First-principles data

Task: estimate the PBEsol result for HfNb₄VN₆ [P3m1].
Answer: density 9.206 g/cc, mean NN distance 2.166 Å, unit cell dimension a 3.078 Å, cell parameter along the c axis 15.06 Å and ⟨d⟩ from the Hf site to its 6 NNs 2.199 Å

Q: What does PBE give for ordered In₀.₅Al₀.₅N [P3m1]?
A: The volume per atom is 13.3 Å3/atom.

Task: estimate the PBEsol result for Sr₂NiMoS₆ [Fm3̄m].
Answer: density 4.364 g/cc, mean NN distance 2.480 Å, unit cell dimension a 9.263 Å and ⟨d⟩ from the S site to its 2 NNs 2.316 Å

Q: What does LDA give for hcp Ni [P63/mmc] (at 4.5 GPa)?
A: The magnetic moment per atom is 0.61 μ_B/atom.
As measured, Ni (Fm-3m) at ambient pressure has a saturation moment per atom of 0.6 μB (bulk value).

Task: estimate the PBEsol result for a 2D form of GST124 (+0.5% uniaxial strain in its plane, at right angles to a shortest lattice vector).
Answer: calculated band gap 0.31 eV

Task: estimate the PBE+D3(BJ) result for tetradymite-type Sb2SeTe2 [R-3m] (+0.75% shear strain between [11-20] and [0001]) (remark: without LO-TO splitting).
Answer: highest phonon wavenumber at q = 0 (without LO–TO splitting) 180 cm⁻¹
Experimentally, unstrained Sb2SeTe2 (rhombohedral tetradymite-type, R-3m) has a highest zone-centre phonon of 168 cm⁻¹ (300 K, polarised micro-Raman).

Task: estimate the PBE result for W3MoO12 [P4] (-3% uniaxial strain along [001], other dimensions held).
Answer: mean NN distance 1.837 Å, distance from molybdenum to the closest atom in its first coordination shell 1.740 Å and maximum first-shell bond length around molybdenum 1.907 Å

Task: estimate the HSE06 result for YGaN2 [P3m1] (-2.4% biaxial strain in the (0001) plane) (remark: doubtful: it includes the strain energy of another functional's geometry).
Answer: elastic strain energy 11.85 meV/atom

Q: What does r²SCAN give for TiWO₅ [Pmm2] (-0.8% uniaxial strain along [010])?
A: The volume per atom is 13.1 Å3/atom.

Q: What does PBE give for In₆P₅As [C222] (-0.8% biaxial strain in the (001) plane)?
A: The elastic strain energy is 0.911 meV/atom and the average in-plane stress (tensile positive) is -0.677 GPa.

Task: estimate the PBE+U result for purpurite (manganese(III) phosphate).
Answer: volume per atom 11.5 Å3/atom

Q: What does PBEsol+D3(BJ) give for ordered HgS₀.₆Te₀.₄ [I4̄m2]?
A: The volume per atom is 28.6 Å3/atom.

Task: estimate the rev-vdW-DF2 result for WTiS₂Se₂ [P3m1] (at 3 GPa).
Answer: density of states within about 0.2 eV of the Fermi energy 0.315 states/eV per atom

Task: estimate the revPBE result for a 2D form of TiSnS₄ (-3% biaxial strain in its plane).
Answer: density of states within about 0.2 eV of the Fermi energy 0.134 states/eV per atom

Q: What does PBE give for Ti₂CN [P3̄m1]?
A: The density of states within about 0.2 eV of the Fermi energy is 0.423 states/eV per atom and the mean Fermi speed is 3.750 10⁵ m/s.

Q: What does r²SCAN give for ordered Ge₀.₂₅Si₀.₇₅ [Imm2] (+1.5% biaxial strain in the (010) plane)?
A: The calculated smallest direct gap is 0.803 eV.